First-principles data

Formula & Symmetry & Case & experimental value & Theory & Remark & Result \\
\hline
Mg₃S₃SeZn & No. 25 & -1% isotropic strain within the (001) plane & - & DFT (PBEsol) & without LO-TO splitting & highest zone-center phonon frequency 356 cm-1 \\
ordered CdSe₀.₅Te₀.₅ & No. 160 & (0001) in-plane biaxial strain of +3%, no out-of-plane cell relaxation & - & DFT (PBEsol) & - & calculated smallest direct gap 0.164 eV \\
BFeNb & No. 189 & - & - & MS2 & - & density of states within about 0.2 eV of the Fermi level 0.416 states/eV per atom; spin polarisation near the Fermi level 65.28 % \\
ZnTiFeO4 & P4122 & - & - & PBE+U & - & formation energy -2.41 eV/atom \\
Ni & - & - & bulk modulus = 180 GPa (fcc) & DFT-LDA & - & bulk modulus 252 GPa \\
S₅Se₂Zn₇ & No. 160 & - & - & PET-OMat-S+D3(BJ) (machine-learned potential) & - & elastic constant C44 27.02 GPa \\
ordered W₀.₅Mo₀.₅ & No. 74 & - & - & WC & - & density of states within about 0.2 eV of the Fermi level 0.539 states/eV per atom; mean Fermi velocity 7.222 10⁵ m/s \\
BrClLiNa & No. 160 & uniaxial strain ε = -0.75% along [0001] & - & DFT (PBE) & doubtful & hole mass (harmonic mean over directions) 1.049 m_e \\
BeSnCTe & I212121 & at 1.5 GPa & - & r2SCAN meta-GGA & doubtful & density of states within about 0.2 eV of the Fermi level 0.102 states/eV per atom \\
Sn₂W & No. 180 & - & - & PET-OMat-S (machine-learned potential) & - & volume 19.9 Å³/atom \\
Cs4HfZrI12 & R-3m & - & - & DFT (PBEsol) & - & formation energy -1.47 eV/atom \\
SiSb & Fm-3m & - & - & r2SCAN meta-GGA & doubtful: it includes the strain energy of another functional's geometry & energy relative to the P-6m2 structure -487.1 meV/atom \\
MnFe2Ni & P3m1 & - & - & WC & doubtful & density of states within about 0.2 eV of the Fermi level 1.271 states/eV per atom; mean Fermi velocity 2.532 10⁵ m/s; spin polarisation near the Fermi level -8.27 %; largest spin moment on one atom 2.002 μB \\
SSb₃Se₂ & No. 164 & - & - & SCAN & doubtful & density of states within about 0.2 eV of the Fermi level 0.436 states/eV per atom \\
Ge₄Ir₅Ni₃ & No. 25 & at 6 GPa & - & DFT (PBEsol) & - & volume 13.1 Å³/atom \\
CHf₅N₄ & No. 166 & -3.6% isotropic strain within the (0001) plane & - & MS2 & - & density of states within about 0.2 eV of the Fermi level 0.259 states/eV per atom \\
Ag₂F₁₂HfMo & No. 65 & uniaxial strain ε = -1% along [010] & - & PBE0 & doubtful: the step to a band edge, which was taken from another method's bands, may not hold here & calculated band gap 1.42 eV \\
BaCd₂P₂ & No. 164 & +1.6% isotropic strain within the (0001) plane & - & DFT (PBEsol) & doubtful & mean electron effective mass 0.12 m_e \\
CuNiO₄V & No. 63 & - & - & PBE+U & - & lattice constant a 5.768 Å; lattice constant b 8.743 Å; lattice constant c 6.221 Å \\
HfSn3S8 & - & sheet & - & DFT (PBEsol) & - & ionization energy 6.55 eV \\
BrCl₅Na₆ & No. 65 & -1% isotropic strain within the (010) plane & - & SevenNet-l3i5 (machine-learned potential) & - & volume 23.5 Å³/atom \\
AgMg & No. 166 & -1.5% isotropic strain within the (0001) plane & - & DFT-LDA & - & density of states within about 0.2 eV of the Fermi level 0.319 states/eV per atom; mean Fermi velocity 10.55 10⁵ m/s; energy relative to the unstrained cell 4.089 meV/atom; mean in-plane stress, positive in tension -2.633 GPa \\
AsFe₂ & No. 129 & - & ordered moment = 2.05 μB (for Fe, 290 K, Fe II site) & WC & - & density of states within about 0.2 eV of the Fermi level 0.992 states/eV per atom; spin polarisation near the Fermi level -73.04 %; largest spin moment on one atom 2.228 μB \\
Mo₂N₃W & No. 187 & - & - & SevenNet-0 (machine-learned potential) & - & volume 10.2 Å³/atom \\
SiSnTe & No. 129 & - & - & DFT (PBEsol) & - & density of states within about 0.2 eV of the Fermi level 0.410 states/eV per atom \\
Sn4C3Ge & P3m1 & - & - & vdW-DF-cx & - & density of states within about 0.2 eV of the Fermi level 0.216 states/eV per atom \\
AlGaInN₃ & No. 8 & - & - & DFT (PBEsol) & - & mean electron effective mass 0.15 m_e \\
rutile O₂Sn & - & at 4 GPa & O2Sn (P42/mnm) at ambient pressure: volume = 11.91 Å³/atom (diffraction) & PET-OMat-S (machine-learned potential) & - & volume 12.3 Å³/atom \\
PbSnO3 & Pm-3m & on the lattice of PbTiO3 & unstrained PbSnO3 (Fd-3m): band gap = 2.8 eV (powder, UV-vis diffuse reflectance) & HSE06 hybrid DFT & - & calculated smallest direct gap 4.092 eV \\
Cu₂IN₂Sc & No. 119 & - & - & BLYP & - & formation energy -0.40 eV/atom \\
AlO₃Y & No. 155 & - & AlO3Y (P63/mmc): volume = 12.34 Å³/atom (diffraction) & SCAN & - & volume 11.3 Å³/atom \\
Ir₂RuSi₆ & No. 164 & - & - & DFT (PBEsol) & - & density of states within about 0.2 eV of the Fermi level 0.468 states/eV per atom \\